DFT results

r2SCAN run on HfZrSn2S8 (C2/m), -0.5% uniaxial strain along [010] finished: a-axis lattice constant = 12.82 angstrom, unit-cell edge length b = 7.307 angstrom, c = 7.339 angstrom, crystallographic density D_x = 4.473 g cm⁻³, average nearest-neighbor distance = 2.549 angstrom, shortest Zr–neighbor distance in the first coordination shell = 2.567 angstrom
PET-OMat-S (machine-learned potential) run on Y3Sc2InN6 (Cm), under +1.5% shear between [100] and [010] finished: strain energy E_s = 0.832 meV/atom, shear stress = 1.339 GPa
r2SCAN run on Au4NI (I-4m2) finished: crystallographic density D_x = 12.88 g cm⁻³, average nearest-neighbor distance = 2.239 angstrom, a-axis lattice constant = 7.307 angstrom, c = 4.486 angstrom, ⟨d_NN⟩ (I site, 4-fold coordination) = 2.854 angstrom
PBEsol run on Zr3Hf3N8 (R-3m) finished: computed direct gap E_g,dir = 0.782 eV
GW (G0W0@PBE) run on tantalum pentoxide (Cmmm), +2% [010] uniaxial strain finished: computed direct gap E_g,dir = 4.106 eV; vs experimental value: unstrained Ta2O5 (Amm2): band gap 4.0 eV (powder, diffuse reflectance)
PBEsol+D3 run on Nowotny–Juza lithium zinc arsenide finished: atomic volume = 17 Å³ per atom
PBEsol run on DyCeFe2Si2 (P4mm), -0.5% (001) biaxial strain finished: strain component in the direction normal to (001) = 0.378 %
GFN1-xTB (tight binding) run on NbWS2Se2 (P-6m2), +3% [0001] uniaxial strain finished: atomic volume = 18 Å³ per atom